DFT-PBE predicts that tetragonal CoNiBe2 [P4/mmm] has a mass density of 6.42 g/cm3, a ΔE vs. competing phases of -26 meV atom⁻¹, a cohesive energy per atom of 4.72 eV/atom and a N(EF) of 0.53 per eV per atom.
DFT-r2SCAN predicts that tetragonal Zr4Ni4Si7 [I4/mmm] has a formation energy of -0.80 eV/atom.
DFT-HSE06 predicts that rhombohedral ordered InTe0.5S0.5 [R3m] has a computed Eg^dir of 1.15 eV.
DFT-r2SCAN gives monoclinic Cs4Sn2S5 [Cm] a formation energy of -1.13 eV/atom.
DFT-PBE gives tetragonal LaReC [P42/mmc] a magnetization M of 0.00 Bohr magnetons per atom.
r2SCAN+rVV10 gives cubic lithium monosilicide [P-43m] a formation energy of 0.25 eV/atom. Experiment gives LiSi (I41/a) a formation enthalpy of -37 kJ/mol (at 298 K, from hydrogen sorption equilibria).
r2SCAN+U predicts that MoPO4 [Pnma] has a mass density of 4.39 g/cm3 and a ΔE vs. competing phases of 5 meV atom⁻¹.
HSEsol gives tetragonal LiAlSiTe4 [I-4] a magnetization M of 0.00 Bohr magnetons per atom.